r²SCAN gives orthorhombic IrO<sub>3</sub> (iridium(VI) oxide) (Pnna, no. 52) a volume of 13 Å³/atom.

r2SCAN+U gives Ni4In2RhSbO12 (R3) a volume of 11 Å³/atom.

r2SCAN+rVV10 predicts that orthorhombic KCuSnTe<sub>2</sub> (Pnma, no. 62) has a volume of 32 Å³/atom.

r2SCAN+U predicts that FeAl8Mo7O24 (Cm) has a volume of 12 Å³/atom.

r²SCAN predicts that tetragonal Mg<sub>3</sub>CdZn<sub>2</sub>As<sub>4</sub> (P4<sub>2</sub>mc, no. 105) has a volume of 23 Å³/atom.

r2SCAN+D4 gives orthorhombic GeSe (germanium(II) selenide) (Pmn2<sub>1</sub>, no. 31) a volume of 24 Å³/atom. As measured, GeSe (Pnma) has a volume of 22.91 Å³/atom (diffraction).

r²SCAN gives hexagonal TaGa<sub>3</sub> (P6/mmm, no. 191) a volume of 16 Å³/atom. In the lab, TaGa3 (I4/mmm) shows a volume of 16.05 Å³/atom (diffraction).

r2SCAN+rVV10 predicts that perovskite barium hafnium sulfide has a volume of 24 Å³/atom.

r²SCAN gives orthorhombic Hf<sub>3</sub>AlSi<sub>2</sub> (Cmcm, no. 63) a volume of 18 Å³/atom.

r2SCAN+rVV10 gives rhombohedral NaNbO<sub>3</sub> (sodium metaniobate) (R3c, no. 161) a volume of 12 Å³/atom. In the lab, it shows a volume of 11.93 Å³/atom (84 K, diffraction).

r2SCAN+rVV10 predicts that cubic YBiS<sub>3</sub> (P2<sub>1</sub>3, no. 198) has a volume of 26 Å³/atom.

r²SCAN gives CuCs<sub>2</sub>SbO<sub>4</sub> (No. 11) a volume of 23 Å³/atom.